Computed values

crystal & space group & case & measured & theory & remark & result \\
\hline
rhombohedral In$_{2}$Al$_{5}$As$_{4}$P$_{3}$ & R3m, #160 & -1% biaxial strain in the (0001) plane & - & PBEsol & without LO-TO splitting & ω$_{max}$(Γ) 444 cm⁻¹ \\
tetragonal RbCsZnO$_{2}$ (rubidium cesium zinc oxide) & I4mm, #107 & - & - & BLYP & - & electron effective mass 0.51 m_e \\
SrBiAsO6 & P312 & +2.4% biaxial strain in the (0001) plane & - & HSE06 & - & ε$_{⊥}$ (normal to the (0001) plane) -2.023 % \\
tetragonal Ba$_{4}$BiTe$_{2}$I & I4/mmm, #139 & - & - & r²SCAN & doubtful & electron effective mass 0.35 m_e \\
tetragonal CsKH$_{2}$Br$_{4}$ & I422, #97 & - & - & HSE06 & - & theoretical band-gap energy 5.47 eV \\
monoclinic germanium(IV) sulfide (GeS$_{2}$) & P2$_{1}$/c, #14 & - & GeS2 (I-42d): volume 22.88 Å³/atom (diffraction) & r²SCAN+D3(BJ) & - & cell volume per atom 24.3 Å³/atom \\
cubic Ga$_{2}$Si$_{2}$O$_{7}$ & Fd$\bar{3}$m, #227 & on the lattice of In2Si2O7 & - & PBEsol & without LO-TO splitting & ω$_{max}$(Γ) 807 cm⁻¹ \\
thortveitite (scandium disilicate) & C2/m, #12 & +1.5% biaxial strain in the (100) plane & - & r²SCAN & - & energy difference ΔE with respect to the unstrained lattice 4.298 meV per atom; mean in-plane stress σ$_{∥}$ (positive = tensile) 3.963 GPa \\
half-Heusler TiFeTe & - & - & - & PBEsol & without LO-TO splitting & ω$_{max}$(Γ) 272 cm⁻¹ \\
tetragonal Pt$_{2}$CuAl$_{4}$ intermetallic & P4/mmm, #123 & - & - & PBEsol & - & lowest ω$_{opt}$(Γ) (< 0 if imaginary) 86.43 cm⁻¹; phonon-limited basal-plane resistivity at room temperature 8.727 uOhm cm; phonon-induced electrical resistivity in the c direction at room temperature 10.65 uOhm cm; e-ph coupling constant 0.423; conduction-electron mean free path at room temperature 12.15 nm \\
Na2LiWO3F3 & R3 & - & - & HSE06 & - & cell volume per atom 12.6 Å³/atom \\
orthorhombic Ba$_{2}$Au$_{2}$Sn intermetallic & Immm, #71 & -1.5% biaxial strain in the (100) plane & - & AM05 & - & density of states N(E) averaged over approximately E$_{F}$ ± 0.2 eV 0.350 states/eV per atom \\
trigonal IrCu$_{2}$ intermetallic & P$\bar{3}$m1, #164 & - & - & optB88-vdW & - & ρ$_{0λ}$ within the basal plane 7.373 10⁻¹⁶ Ω m²; out-of-plane (c-axis) ρλ product 9.229 10⁻¹⁶ Ω m² \\
tetragonal silver indium telluride (AgInTe$_{2}$) & I$\bar{4}$2m, #121 & - & AgInTe2 (I-42d): highest zone-centre phonon 168 cm⁻¹ (far-infrared reflectivity) & GAM & without LO-TO splitting & ω$_{max}$(Γ) 178 cm⁻¹ \\
Ga2BP3 & P3m1 & -0.75% biaxial strain in the (0001) plane & - & PBEsol & - & lowest ω$_{opt}$(Γ) (< 0 if imaginary) 74.35 cm⁻¹; lattice thermal conductivity at room temperature, averaged over x, y and z 34.12 W/(m K); basal-plane (⊥ c) lattice thermal conductivity at room temperature 33.90 W/(m K); phonon thermal conductivity along the c-axis at room temperature 34.55 W/(m K); isotopically pure lattice thermal conductivity κ$_{pure}$ at room temperature, averaged over x, y and z 35.97 W/(m K) \\
C16 Zr2Ni & I4/mcm & +0.75% uniaxial strain along [110] & unstrained Zr2Ni (I4/mcm): band gap 0 eV (a metal, no gap) & r²SCAN & - & theoretical band-gap energy 0.00 eV \\